Calculations on SiCl₃ in C2/m, No. 12 with rev-vdW-DF2 yield an atomic volume of 28.4 Å^3/atom.

With PET-OMAD-S (machine-learned potential), we obtain for ZnCdTe₂ in P3m1, No. 156 an atomic volume of 31.1 Å^3/atom.

Calculations on GaBP₂ in R3m, No. 160 (-1% (0001) biaxial strain) with DFT-PBE yield an atomic volume of 15.8 Å^3/atom.

Calculations on C40 TaGe₂ (+3% [0001] uniaxial strain) with DFT-PBEsol yield an atomic volume of 16.1 Å^3/atom. As measured, unstrained TaGe2 (P6222) has a volume of 15.79 Å³/atom (diffraction).